Calculated properties

Task: estimate the SevenNet-l3i5 (machine-learned potential) result for monoclinic TaNbCr3Ni [P2/m].
Answer: average volume per atom 13.7 Å^3/atom

Q: What does MACE-MPA-0 (machine-learned potential) give for tetragonal SrCo2Sb2 [I4/mmm] (remark: doubtful: it relaxed to a cell whose proportions differ from the given one's by over 8%)?
A: The average volume per atom is 21.3 Å^3/atom.

Q: What does HSE06 give for CsNa2H2F [Immm]?
A: The average volume per atom is 18.9 Å^3/atom.

Task: estimate the r²SCAN result for rhombohedral tin carbide [R-3m].
Answer: average volume per atom 16.7 Å^3/atom

Q: What does GGA-PBEsol give for trigonal Hf2NiCu3Ga2 [P3m1]?
A: The average volume per atom is 14.5 Å^3/atom.

Q: What does r²SCAN give for tetragonal Ca3SnSe4 [P4/mmm]?
A: The average volume per atom is 26.5 Å^3/atom.

Task: estimate the PET-OMat-S (machine-learned potential) result for TiIrP [P-62m].
Answer: average volume per atom 14.2 Å^3/atom

Q: What does GGA-PBEsol give for trigonal Hf2ZrSiC4 [P3m1]?
A: The average volume per atom is 14.4 Å^3/atom.

Task: estimate the SevenNet-l3i5 (machine-learned potential) result for cubic Ti4GaS8 [F-43m].
Answer: average volume per atom 19.3 Å^3/atom

Q: What does SevenNet-0 (machine-learned potential) give for hexagonal HfMn2 [P6_3/mmc]?
A: The average volume per atom is 14.1 Å^3/atom.
In the lab, it shows a volume of 14.79 Å³/atom (diffraction).

Task: estimate the GGA-PBEsol result for monoclinic InGa3N2As2 [Cm].
Answer: average volume per atom 17.7 Å^3/atom

Task: estimate the SevenNet-0 (machine-learned potential) result for tetragonal YbGa2Al2 [I4/mmm].
Answer: average volume per atom 19.8 Å^3/atom